When rhombohedral Ge2Si3C3Sn2 in R3m, no. 160 is calculated with DFT (PBE), the enthalpy of formation is 0.39 eV/atom.

We ran DFT (PBE) on orthorhombic Ge2N2O in Cmc2_1, no. 36 (remark: doubtful: it includes the strain energy of another functional's geometry) and found that its enthalpy of formation is -0.54 eV/atom.

When rhombohedral Nb4CrN5 in R-3m, no. 166 is calculated with PET-OMat-S (machine-learned potential), the average volume per atom is 10.6 Å3/atom.

We ran GW (G0W0 from PBE) on HfO2 in P42/nmc (+2% biaxial strain in the (001) plane, other dimensions held) and found that its theoretical VBM–CBM gap is 5.77 eV. Experimentally, unstrained HfO2 (phase not stated) has a band gap of 6.0 eV.

When B1 caesium bromide is calculated with DFT (PBEsol), the enthalpy of formation is -1.90 eV/atom. As measured, CsBr (Pm-3m) has a formation enthalpy of -2.103 eV/atom (298.15 K, evaluated thermochemical data).

We ran DFT (PBE) on orthorhombic W6Mo in Fmmm, no. 69 (biaxial ε_∥ = -1%, (010) plane) and found that its average volume per atom is 16.0 Å3/atom.

When tetragonal Ba2ZrHfO6 in P4/mmm, no. 123 (under 8 GPa pressure) is calculated with DFT (PBEsol), the unit-cell edge length a is 5.817 Å, the cell parameter along the c axis is 4.112 Å, the density is 7.642 g/cc, the nearest-neighbor distance averaged over all atoms is 2.222 Å and the average distance from the Hf site to its 6 nearest neighbors is 2.050 Å.

When trigonal Cu2InAlO4 in P-3m1, no. 164 is calculated with WC, the enthalpy of formation is -1.52 eV/atom.